{"formula": "tetragonal NiCo2Fe", "sg": "P4/mmm", "case": "+3.6% isotropic strain within the (001) plane", "xc": "SevenNet-0 (machine-learned potential)", "strain-induced change in total energy [meV/atom]": 20.46, "half-trace of the in-plane stress tensor (compression negative) [GPa]": 6.451}
{"formula": "tetragonal Nb2SrBaO6", "sg": "P4/mmm", "xc": "PBE", "formation energy per atom [eV per atom]": -2.9}
{"formula": "tetragonal TaRbCs2O8", "sg": "I-42m", "xc": "r2SCAN", "calculated electronic band gap [eV]": 4.2}
{"formula": "cubic hafnium silicate", "sg": "F-43m", "experiment": "HfSiO4 (I41/amd): volume = 10.73 Å³/atom (diffraction)", "xc": "LDA", "average volume per atom [Å3/atom]": 23}
{"formula": "cubic GaNi2Ru", "sg": "Fm-3m", "xc": "PBE", "unit-cell edge length a [Å]": 5.859, "ρ_calc [g/cm³]": 9.519, "nearest-neighbor distance averaged over all atoms [Å]": 2.537, "d_min(Ga–first shell) [Å]": 2.537, "first-shell Ga bond distance (max.) [Å]": 2.537}
{"formula": "tetragonal SnZrSr2O6", "sg": "P4/mcc", "xc": "LAK", "electron effective mass m* [m_e]": 0.45}
{"formula": "monoclinic SnSiO4", "sg": "P2_1", "case": "(010) biaxial strain, ε∥ = +1%, ε⊥ = 0", "xc": "PBE", "remark": "doubtful", "mh* (harmonic average over directions) [m_e]": 4.414}
{"formula": "orthorhombic RhCoRu2", "sg": "Pmm2", "xc": "PET-OMat-S (machine-learned potential)", "remark": "not the ground state", "average volume per atom [Å3/atom]": 13}
{"formula": "trigonal magnesium arsenide", "xc": "r2SCAN", "remark": "without LO-TO splitting", "top zone-centre optical mode [cm⁻¹]": 293}
{"formula": "Nb5C6", "sg": "P63/mcm", "xc": "PBE", "average volume per atom [Å3/atom]": 12}
{"formula": "orthorhombic tantalum pentoxide", "sg": "Cmmm", "case": "+2% isotropic strain within the (100) plane", "xc": "GLLB-SC", "remark": "doubtful", "mh* (harmonic average over directions) [m_e]": 2.594}
{"formula": "tetragonal Ti2CO2", "sg": "I-4m2", "case": "+2.4% isotropic strain within the (110) plane", "xc": "PBE+D3(BJ)", "strain-induced change in total energy [meV/atom]": 3.525, "half-trace of the in-plane stress tensor (compression negative) [GPa]": 1.973}
{"formula": "θ-tantalum nitride", "xc": "PBEsol", "lowest zone-centre optic mode frequency (negative when imaginary) [cm⁻¹]": 532.1}
{"formula": "NdOI", "sg": "P4/nmm", "case": "at 2 GPa", "xc": "PBE+D3(BJ)", "average volume per atom [Å3/atom]": 23}
{"formula": "trigonal Bi2Lu2AsCl", "sg": "P3m1", "case": "at 1 GPa", "xc": "PBE+D3(BJ)", "near-Fermi-level density of states (DOS, window half-width ≈ 0.4 eV) [states/eV per atom]": 0.639}
{"formula": "tetragonal AlGa4P5", "sg": "I-4", "xc": "PBEsol", "remark": "doubtful", "electron effective mass m* [m_e]": 0.36}